First-principles data

Experimentally, unstrained S2Ta (Fmm2) has a volume of 35.06 Å³/atom (diffraction). At the optB88-vdW level, 4Hb-S<sub>2</sub>Ta [P6<sub>3</sub>/mmc] (-0.5% (0001) biaxial strain) shows an average volume per atom of 19.3 Å3/atom.